Computed values

At the DFT (PBEsol) level, Tl₂Ga₂SbBi₃ [Pm] (biaxially strained by -1.2% in the (001) plane) shows a longest Ga bond length in the first coordination shell of 3.044 Å and an ε⊥ (normal to the (001) plane) of 1.548 %.
According to DFT-LDA, Cs₂S [Fm3̄m] has a Voigt–Reuss–Hill shear modulus of 5.47 GPa, an E_Hill of 15.11 GPa, a C11 of 34.45 GPa, a C12 of 14.85 GPa and a C44 of 3.62 GPa.
According to RPBE, ZrPtP₂Cl₂ [P2/m] (remark: doubtful: it includes the strain energy of another functional's geometry) has a formation energy per atom of -0.4 eV per atom.
At the DFT (PBE) level, 2H-Si₀.₅Ge₀.₅ (remark: doubtful: it includes the strain energy of another functional's geometry) shows an energy per atom referenced to the Cm structure of 18.97 meV per atom.
At the DFT (PBEsol) level, H₄Pb₂CuO₄Cl₂ [P4mm] (biaxially strained by +1% in the (001) plane) shows a magnetization M of 0.1 μB/atom.
According to DFT (PBEsol), Y₂ScBN₄ [Cm] has a formation energy per atom of -1.3 eV per atom.
In experiments on Ni3Sn4 (C2/m), the volume is 17.86 Å³/atom (diffraction). At the DFT (PBEsol) level, Ni3Sn4 [C2/m] shows an atomic volume of 17 Å³ per atom.
At the MACE-MPA-0 (machine-learned potential) level, HfSi₄C₃Ge₂ [I4̄m2] shows a C44 of 27.01 GPa, a ν_VRH of 0.374, a polycrystalline longitudinal elastic wave velocity vl of 5.368 km s⁻¹, a transverse elastic wave velocity in the polycrystal of 2.404 km s⁻¹ and a θD from the mean sound velocity of 326.6 K.
According to rVV10, ordered W₀.₅Mo₀.₅STe [P6̄m2] (-1.5% [11̄00] uniaxial strain) (remark: without LO-TO splitting) has a maximum zone-center phonon frequency (no LO-TO splitting) of 384 cm-1.
According to DFT (PBE), gamma-TiCu [P4/nmm] has a density of electronic states g(E) within roughly 0.2 eV on either side of the Fermi level of 0.619 states/eV per atom and a ⟨vF⟩ of 3.670 10⁵ m/s.
At the PET-OMat-S (machine-learned potential) level, Ga4Al3P7 [R3m] (+1% biaxial strain in the (0001) plane) shows an energy relative to the unstrained structure of 2.330 meV per atom and a ⟨σ∥⟩ (tension positive) of 1.750 GPa.
At the DFT (PBE) level, Pt₂NiCd [C2/m] (biaxially strained by +0.5% in the (010) plane) shows an atomic volume of 15 Å³ per atom.